Simulation summary

- TbRhH3 (space group Cmcm), (010) facet: DFT-r2SCAN r2SCAN E_ads(H2, molecular) -0.16 eV
- CuAg5 (space group P4/mmm): DFT-r2SCAN ρ_calc 10.22 g/cm³, E_compound − E_competing phases 44 meV per atom, cohesive energy of the solid 3.00 eV per atom, DOS at EF 0.26 per eV per atom
- Nb6OsPd (space group I4/mmm): DFT-r2SCAN net spin moment 0.00 μ_B/atom
- SrGaH5 (space group Pnma): DFT-r2SCAN net spin moment 0.00 μ_B/atom
- Mg15SnTe8S8 (space group C2), (011) facet: DFT-r2SCAN E_surf 0.43 J m⁻²
- Sc3CuN (space group Imma): DFT-r2SCAN volume per atom 16.3 Å³/atom
- Ti2Cu (space group I4/mmm): r2SCAN+rVV10 shear elastic modulus 62 GPa, elastic modulus 161 GPa
- Cd12Zn3GeSe16 (space group I-43m): r2SCAN+rVV10 calculated Eg 0.92 eV
- InOF (space group Fddd): DFT-HSE06 volume per atom 12.6 Å³/atom; vs observed: volume 12.48 Å³/atom (diffraction)
- defect chalcopyrite HgGa2Te4: DFT-HSE06 E_f -0.41 eV per atom
- Lu12Ta3ReO28 (space group C2): DFT-r2SCAN bulk elastic modulus 162 GPa
- Zn2TaN3 (space group Cmc2_1): DFT-r2SCAN r2SCAN-calculated ε_inf 6.37
- CsSrI3 (space group Cmcm): an estimate of Ce³⁺'s light (r2SCAN+U ΔSCF and a learned potential's force constants) Ce(III) luminescence Stokes shift (est.) 0.11 eV, estimated FWHM of each of the two Ce³⁺ emission bands at 300 K 125 meV
- CrP3O9 (space group P-6c2): r2SCAN+U largest atomic magnetic moment 2.43 Bohr magnetons, magnetization 0.00 T, E(lowest non-FM order) − E(FM) -4 meV per magnetic atom
- LiPd6Pb (space group Fm-3m): DFT-r2SCAN shear elastic modulus 31 GPa, elastic modulus 87 GPa
- YAlO3 (space group Pnma): r2SCAN+rVV10 electron DOS mass 3.42 m_0, density of states effective mass of holes mdh 3.32 m_0, minimum energy separation to the next conduction band for states near the CBM 0.10 eV, lightest principal electron mass 1.10 m_0, maximum directional electron effective mass 4.33 m_0, magnitude of the exchange splitting of the conduction band edge 0.00 eV
- MnP-type IrSi (space group Pnma), Se at infinite dilution: DFT-r2SCAN heat of solution of selenium on the silicon sublattice 0.94 eV, Si-site substitutional solution enthalpy of Se at solute saturation 1.42 eV, volume change per Se atom substituting for Si 4.6 Å3, binding energy between a vacancy and substitutional selenium on the silicon site 0.60 eV
- beta-V2O(PO4) (space group I4_1/amd): DFT-r2SCAN elongation of the Wulff shape 1, equilibrium morphology flatness 1.09, ⟨γ⟩_Wulff 1.30 J m⁻², nanoparticle formation energy (size 5 nm) -2.424 eV per atom, Wulff crystal sphericity 0.93, proportion of the equilibrium crystal habit covered by {001} faces 16.6 %
- Tb2MgGe2 (space group P4/mbm), (100) facet: DFT-PBEsol workfunction 3.87 eV
- Co14Au (space group P42/mnm): DFT-r2SCAN volume per atom 11.5 Å³/atom
- Pb2HfF8 (space group C2/m), (20-1) facet: r2SCAN+rVV10 E_surf 0.33 J m⁻²
- Ag2HgSnSeS3 (space group Pc): DFT-HSE06 calculated Eg 1.07 eV
- Mg3TaIr4 (space group Im-3m): DFT-r2SCAN shear elastic modulus 106 GPa, elastic modulus 271 GPa
- BaCa2Al2Si2 (space group Immm): DFT-r2SCAN E_f -0.47 eV per atom
- Laves phase Mg2Cu3Si, (10-12) facet: DFT-r2SCAN (remark: on (10−12), N next to Cu and Mg, H to Cu) r2SCAN dissociative adsorption energy of NH3 (adjacent fragments) -1.08 eV
- Ba3Bi2O8 (space group R-3m), (11-20) facet: HSE06, as a correction to r2SCAN (remark: the crystal distorts in a learned potential) electron affinity χ calculated with HSE06 4.38 eV, ionization energy of the lowest-energy surface (HSE06) 7.44 eV
- B6P (space group R-3m): r2SCAN+rVV10 ρ_calc 2.62 g/cm³, E_compound − E_competing phases -185 meV per atom, cohesive energy of the solid 6.21 eV per atom; vs observed: density 2.597 g/cm³ (boron carbide type, 300 K, X-ray)
- VMo (space group Cmmm): DFT-r2SCAN E_f -0.10 eV per atom
- MgGa2SiAs4 (space group I-42m): DFT-r2SCAN calculated Eg (direct) 1.19 eV
- YIn3Al8Sb12 (space group P1), (100) facet: DFT-r2SCAN E_surf 0.63 J m⁻²
- HfZr27Ti26C54 (space group P-1): DFT-r2SCAN ρ_calc 5.98 g/cm³, E_compound − E_competing phases 64 meV per atom, cohesive energy of the solid 7.35 eV per atom, DOS at EF 0.13 per eV per atom
- Ba3ScSb3 (space group P2_1/c), (001) facet: DFT-r2SCAN r2SCAN E_ads(H2O, molecular) -1.03 eV